Calculated properties

crystal	symmetry	functional	V/N [Å³ per atom]	lab value
F7 La1 Pb2	No. 156	HSE	15.7	-
Co1 Ge1 Ni1 O4	No. 74	r2SCAN+U	10.3	-
Be4 F2 N1 Na1 O2	No. 166	r2SCAN+rVV10	7.8	-
zirconium(I) bromide (ZrBr)	No. 12	GGA-PBE	25.5	ZrBr (R-3m): volume 24.86 Å³/atom (diffraction)